Simulation summary

FeCoTe2 in Imm2 | PBEsol | average volume per atom: 17.1 Å3/atom
TlBiS2 in R-3m | GW (G₀W₀@PBEsol) | calculated energy band gap: 0.82 eV [expt.: band gap 0.4 eV]
NaMnF3 in Pm-3m | TPSS | electron effective mass: 0.56 m_e
TiSiO4 in Cmmm, +3% equibiaxial strain in (001) | LDA | strain energy per atom: 21.76 meV/atom | mean biaxial stress (tension positive): 12.63 GPa
MoN in P63mc | vdW-DF (remark: without LO-TO splitting) | highest Γ-point phonon frequency: 667 cm-1
MgIn2TiO6 in P4/mmm | PBEsol | N(E) within ~0.2 eV of EF: 0.232 states/eV per atom
In7AlN8 in Pm | PET-OMAD-S (machine-learned potential) | ΔHf: -0.17 eV per atom
NiPt in P3m1, +0.8% biaxial strain in the (11-20) plane | PET-OMat-S (machine-learned potential) | average volume per atom: 13.6 Å3/atom
Hg2Zn3SeTe4 in Imm2, -3% equibiaxial strain in (001) | LDA | lattice parameter a: 4.176 angstrom | b: 4.193 angstrom | unit-cell parameter c: 31.70 angstrom | volumetric mass density: 7.101 g/cm3 | average nearest-neighbor distance: 2.595 angstrom | minimum first-shell coordination distance d_min of Zn: 2.448 angstrom
MoCoSi in F-43m | MS2 | ΔHf: -0.08 eV per atom
Y2MnAsO7 in Imma | PBE+U | lattice parameter a: 6.969 angstrom | b: 7.311 angstrom | unit-cell parameter c: 10.12 angstrom
hexagonal WN in P-6m2 | r²SCAN | average volume per atom: 10.2 Å3/atom [expt.: volume 10.23 Å³/atom (diffraction)]
P2MoO8 in Pnnm | PBE | ΔHf: -1.94 eV per atom
CuInF4 in R-3m | SevenNet-l3i5 (machine-learned potential) | average volume per atom: 12.9 Å3/atom
CuGaO2 in R3m, P = 1.5 GPa | WC | N(E) within ~0.2 eV of EF: 0.350 states/eV per atom | mean magnitude of the group velocity on the Fermi surface: 1.840 10⁵ m/s
ZrSiC2 in Pm | PET-OMat-S (machine-learned potential) | ΔHf: -0.26 eV per atom